We ran GGA-PBEsol on RhNiAl$_2$ (space group P4/mmm) and found that its B$_0$ is 190 GPa.
We ran GGA-PBEsol on Cd$_2$HgSeTe$_2$ (space group I$\bar{4}$m2) and found that its B$_0$ is 45 GPa.
We ran PET-OMAD-S (machine-learned potential) on zinc-blende ZnS (at 7.5 GPa) and found that its G$_H$ is 31.42 GPa, its Young's modulus (Voigt–Reuss–Hill average) is 86.02 GPa, its elastic tensor component C$_{11}$ is 132.8 GPa, its elastic tensor component C$_{12}$ is 97.49 GPa, its elastic tensor component C$_{44}$ is 46.25 GPa and its isotropic Poisson ratio (VRH) is 0.369. Measurements on ZnS (F-43m) at ambient pressure find a shear modulus of 30.9 GPa (isotropic average of measured elastic constants). Measurements on ZnS (cubic (-43m), F-43m) at ambient pressure find a C11 of 99.8 GPa (single crystal). Measurements on ZnS (cubic, F-43m) at ambient pressure find a C12 of 65 GPa (single crystal) and a C44 of 46 GPa. Measurements on ZnS (sphalerite, F-43m) at ambient pressure find a Poisson's ratio of 0.31. Measurements on ZnS (zincblende, F-43m) at ambient pressure find a Young's modulus of 75 GPa.
We ran r²SCAN on ZnSiO$_3$ (space group R$\bar{3}$c) and found that its electron effective mass is 0.33 m_0.
When ordered Na$_{0.25}$Li$_{0.75}$F (space group Pm$\bar{3}$m) is calculated with GGA-PBEsol, the calculated density is 2.645 g/cm^3, the average nearest-neighbor distance ⟨d$_{NN}$⟩ is 2.111 angstrom, the lattice parameter along the a axis is 4.221 angstrom, the average distance between Li and its 6 nearest neighbours is 2.111 angstrom and the average distance between Na and its 6 nearest neighbours is 2.111 angstrom.
We ran SevenNet-l3i5+D3(BJ) (machine-learned potential) on HfSiC$_2$ (space group P3m1) (+0.8% biaxial strain in the (0001) plane) and found that its strain energy E$_s$ is 0.746 meV atom⁻¹ and its avg. in-plane stress (+ = tension) is 1.068 GPa.
We ran revPBE on GaBNP (space group P3m1) (+3% biaxial strain in the (0001) plane, other dimensions held) and found that its electron effective mass is 0.23 m_0.
We ran PW91 on Hf2WCN2 (space group #156) (on the lattice of Nb2WCN2) and found that its D(E) averaged from about 0.2 eV below to about 0.2 eV above E$_F$ is 0.450 states/eV per atom.
We ran GGA-PBE on rock-salt MgS (space group Fm-3m) and found that its computed minimum direct energy gap is 3.626 eV.
When Ti$_3$InGe (space group Pm$\bar{3}$m) is calculated with GGA-PBEsol, the mean atomic volume is 20.3 Å3/atom.
When marcasite-type RuAs$_2$ (space group Pnnm) is calculated with GGA-PBEsol, the B$_0$ is 170 GPa.
When ScCuS2 (space group P3m1) (+1.6% uniaxial strain along [0001]) is calculated with GGA-PBEsol, the direction-averaged hole mass m$_h$ (harmonic mean) is 0.407 m_0, the strain energy E$_s$ is 1.712 meV atom⁻¹ and the applied uniaxial stress (σ > 0 for tension) is 2.074 GPa.
When wurtzite BN is calculated with CHGNet 0.3.0 (machine-learned potential), the mean atomic volume is 6.0 Å3/atom. In experiments on BN (F-43m), the volume is 5.91 Å³/atom (diffraction).
We ran GGA-PBEsol on rhombohedral LaAlO$_3$ (space group R$\bar{3}$c) (at 4.5 GPa) and found that its lattice parameter along the a axis is 5.313 angstrom, its unit cell dimension c is 12.96 angstrom, its calculated density is 6.729 g/cm^3, its average nearest-neighbor distance ⟨d$_{NN}$⟩ is 2.003 angstrom, its distance from lanthanum to the closest atom in its first coordination shell is 2.482 angstrom and its longest La–X distance (X = first-shell neighbor) is 2.831 angstrom. Measurements on LaAlO3 (perovskite, R-3c) at ambient pressure find a = 3.791 Å (298 K, pseudo-cubic). Measurements on LaAlO3 (pseudocubic perovskite, R-3c) at ambient pressure find a density of 6.51 g/cm³ (single crystal, 298 K).
When MoB2 (space group P6/mmm) (on the lattice of VB2) is calculated with optB86b-vdW, the in-plane ρλ product is 5.353 10⁻¹⁶ Ω m² and the bulk resistivity × MFP, c direction is 4.132 10⁻¹⁶ Ω m².
When rock-salt LaAs (space group Fm$\bar{3}$m) is calculated with MACE-MPA-0 (machine-learned potential), the polycrystalline longitudinal elastic wave velocity v$_l$ is 4.474 km s⁻¹, the polycrystalline transverse sound velocity is 2.682 km s⁻¹ and the θ$_D$ from elastic constants is 284.8 K.